Simulation summary

Compound; Space group; System; Functional; Remark; Result; expt.
TaAl3; P4/mmm; -; DFT-PBEsol; -; volume 16.4 Å³/atom; TaAl3 (I4/mmm): volume = 15.75 Å³/atom (293 K, diffraction)
CdIrF₆; R3̄, no. 148; -; SevenNet-l3i5 (machine-learned potential); -; bulk modulus 16 GPa; -
LaRhSiN; P4/nmm, no. 129; -; r2SCAN+SOC; -; calculated band gap 0.00 eV; -
MgAs₂; Pna2₁, no. 33; -; DFT-PBEsol; -; formation energy -0.24 eV/atom; -
ordered Sc₀.₅In₀.₅N; R3̄m, no. 166; -; DFT-PBEsol; -; mean electron effective mass 0.69 m_e; -
Ga2AlN3; I-4m2; -0.8% uniaxial strain along [110]; DFT-PBEsol; -; "lowest optical phonon at the zone centre (negative if imaginary) 171.9 cm⁻¹; mean lattice thermal conductivity at 300 K 115.6 W/(m K); lattice thermal conductivity across the c axis at 300 K 132.5 W/(m K); mean lattice thermal conductivity at 300 K with a single isotope of each element 126.2 W/(m K)"; -
Ta4C2SiGe; P-6m2; -; DFT-r2SCAN; -; formation energy -0.58 eV/atom; -
MoN₂F₄; P1̄, no. 2; -; r2SCAN+rVV10; -; calculated band gap 0.53 eV; -
TiO₂-B; -; -; vdW-DF-cx; -; calculated band gap 2.77 eV; band gap = 3.0 eV (TiO2 (B), n-type)
TaPt2Al; P4/mmm; -; PET-OMat-S (machine-learned potential); -; lowest optical phonon at the zone centre (negative if imaginary) 77.73 cm⁻¹; -
AgCuHgPbSe₄; I4̄, no. 82; -; PET-OMAD-S (machine-learned potential); -; bulk modulus 52 GPa; -
PtAg₃; Pm3̄m, no. 221; under biaxial strain of +1% in the (111) plane; DFT-PBEsol; without LO-TO splitting; highest zone-center phonon frequency 185 cm-1; -